Simulation summary

At the r2SCAN level, TiSiN2O (space group Cc) shows a mean atomic volume of 14.1 Å^3/atom.
At the PBE level, CuPt-ordered In0.5Ga0.5Sb (-2.25% (0001) biaxial strain) shows a mean atomic volume of 32.2 Å^3/atom.
According to LDA, rhombohedral ordered GaTe0.5Se0.5 (space group No. 160) (-1% (0001) biaxial strain) has a mean atomic volume of 25.9 Å^3/atom.
At the PBEsol level, Rb2AuSbI6 (space group P4/mmm) shows a mean atomic volume of 41.0 Å^3/atom.
At the RPBE level, orthorhombic GeSc2Te4 (space group No. 67) shows a mean atomic volume of 30.9 Å^3/atom.
According to r2SCAN, orthorhombic Si2NbTa2C5 (space group No. 44) has a mean atomic volume of 10.2 Å^3/atom.
At the PBE level, tetragonal VMoS5 (space group No. 107) shows a mean atomic volume of 30.5 Å^3/atom.
According to LDA, C (space group Fd-3m) (+1% biaxial strain in the (001) plane) has a mean atomic volume of 5.7 Å^3/atom. As measured, unstrained C (Fd-3m) has a volume of 5.67 Å³/atom (293 K, diffraction).
According to PET-OMAD-S (machine-learned potential), Ti4InAlN2 (space group P-6m2) (-1.2% biaxial strain in the (11-20) plane) has a mean atomic volume of 13.2 Å^3/atom.
According to r2SCAN, TiSiO4 (space group F-43m) has a mean atomic volume of 20.7 Å^3/atom.
According to MACE-MPA-0 (machine-learned potential), ScIn2AlO6 (space group P-6m2) has a mean atomic volume of 12.3 Å^3/atom.
At the revPBE level, rhombohedral AlGaO3 (space group No. 155) shows a mean atomic volume of 9.6 Å^3/atom.